Task: estimate the PET-MAD-S 1.6+D3(BJ) (machine-learned potential) result for Rb₄TiPtCl₁₂ (P-3m1).
Answer: lowest optical phonon at the zone centre (negative if imaginary) 21.44 cm⁻¹

Task: estimate the DFT-LDA result for TaWC₂ (R-3m) (+1.12% shear, axes [11-20] and [0001]).
Answer: mean distance to the nearest neighbour 2.172 Å, shortest distance from W to its first shell of neighbours 2.166 Å and longest distance from W to its first shell of neighbours 2.187 Å

Q: What does GGA-PBEsol give for IrPt2NiSi4 (Pm) (+0.5% biaxial strain in the (010) plane)?
A: The density of states within about 0.2 eV of the Fermi level is 0.247 states/eV per atom, the energy relative to the unstrained cell is 0.588 meV/atom and the mean in-plane stress, positive in tension is 1.184 GPa.

Task: estimate the GGA-PBEsol result for TiW (Cmmm) (-1% biaxial strain in the (001) plane) (remark: doubtful).
Answer: energy relative to the unstrained cell 3.378 meV/atom

Q: What does PET-OMat-S (machine-learned potential) give for ordered Zr₀.₅Ti₀.₅Se₂ (I-4m2) (+3% biaxial strain parallel to (001))?
A: The volume is 26.3 Å³ per atom.
As measured, unstrained Zr0.5Ti0.5Se2 (P2/m) has a volume of 23.13 Å³/atom (diffraction).

Q: What does GGA-PBE give for W₂MoO₉ (Cmmm) ((010) biaxial strain, ε_∥ = +2%, ε_⊥ = 0)?
A: The mean distance to the nearest neighbour is 1.931 Å, the shortest distance from W to its first shell of neighbours is 1.920 Å and the longest distance from W to its first shell of neighbours is 1.950 Å.

Q: What does PBE+U give for Cs2AgFeF6 (P-3m1)?
A: The formation energy is -2.59 eV per atom.

Q: What does GGA-PBE give for body-centered cubic tantalum metal?
A: The volume is 18.2 Å³ per atom.
Experimentally, it has a volume of 18.01 Å³/atom (diffraction).

Q: What does GGA-PBEsol give for SrHfO3 (Pm-3m) (at 20 GPa)?
A: The mean electron effective mass is 0.43 electron masses.

Q: What does r2SCAN meta-GGA give for Ni₂InSb (Fm-3m) (under 4 GPa)?
A: The volume is 15.4 Å³ per atom.

Q: What does WC give for CaPbF₄ (R-3m)?
A: The mean electron effective mass is 0.58 electron masses.

Q: What does RPBE give for ordered AlP₀.₇₅As₀.₂₅ (Cm)?
A: The calculated band gap is 1.61 eV.

Task: estimate the GW (G₀W₀@PBE) result for HfPtS₄ (P2/m) (-3.6% biaxial strain parallel to (100)).
Answer: calculated smallest direct gap 1.495 eV

Task: estimate the GGA-PBEsol result for NiAl2 (C2/m).
Answer: volume 13.2 Å³ per atom

Q: What does GGA-PBEsol give for RuNiGeSi (P2₁) (+1% [010] uniaxial strain, lateral dimensions fixed)?
A: The mean distance to the nearest neighbour is 2.402 Å, the shortest distance from Si to its first shell of neighbours is 2.404 Å and the longest distance from Si to its first shell of neighbours is 2.975 Å.

Task: estimate the RPBE result for antimony(III) oxide (P-3m1).
Answer: volume 14.9 Å³ per atom
In experiments on Sb2O3 (Fd-3m), the volume is 17.17 Å³/atom (diffraction).

Q: What does GGA-PBEsol give for IrCo2NiCu4 (P4/mmm)?
A: The calculated band gap is 0.00 eV.

Task: estimate the r2SCAN meta-GGA result for CaF2-type platinum dialuminide.
Answer: elastic constant C44 50.73 GPa, Poisson's ratio (Hill average) 0.358, longitudinal speed of sound in a polycrystal 5.021 km/s, transverse speed of sound in a polycrystal 2.359 km/s and elastic Debye temperature 306.7 K

Q: What does WC give for La₃TiAl₂O₉ (Cmmm)?
A: The density of states within about 0.4 eV of the Fermi level is 0.257 states/eV per atom, the spin polarisation near the Fermi level is 36.14 % and the largest spin moment on one atom is 0.590 μB.

Task: estimate the r²SCAN+D3(BJ)+SOC result for spinel Sn3N4 (Fd-3m).
Answer: formation energy 0.01 eV per atom

Task: estimate the CHGNet 0.3.0 (machine-learned potential) result for SiTi (Fm-3m).
Answer: volume 16.1 Å³ per atom

Q: What does PBE+U give for RbCu₂FeO₃ (Pnma)?
A: The formation energy is -1.08 eV per atom.

Task: estimate the GGA-PBEsol result for LaYAl₂O₆ (I-42m) (+1% [001] uniaxial strain).
Answer: energy relative to the unstrained cell 0.898 meV/atom and uniaxial stress, positive in tension 2.916 GPa

Task: estimate the SevenNet-l3i5 (machine-learned potential) result for BaCaZr₂O₆ (Cmmm).
Answer: formation energy -3.16 eV per atom